crystal, symmetry, system, measured, functional, result
Ta2VWN4, #156, -, -, PBEsol, calculated band gap 0.00 eV
MoTiSnS6, #156, -, -, rev-vdW-DF2, density of states within about 0.2 eV of the Fermi level 0.234 states/eV per atom
AlVO3, #12, parallel spins, -, PBEsol, lattice constant a 10.74 Å; lattice constant b 2.831 Å; lattice constant c 6.448 Å; density 4.425 g/cm³; mean distance to the nearest neighbour 1.875 Å
Re3P, #82, -, -, PBEsol, density of states within about 0.4 eV of the Fermi level 0.665 states/eV per atom
Sr2NiPtO6, P-3m1, -, -, LDA+U, volume 12.4 Å³ per atom
UNi4Zn, #216, +1.6% biaxial strain parallel to (001), -, r2SCAN, volume 13.2 Å³ per atom
HgO, P3221, -0.75% biaxial strain in the (10-10) plane, unstrained HgO (Pnma): band gap 2.2 eV (at an unstated temperature), DSH, calculated band gap 3.18 eV
C8H10N14O4, P-1, -2% biaxial strain in the (001) plane, -, r2SCAN+D3(BJ), calculated smallest direct gap 2.342 eV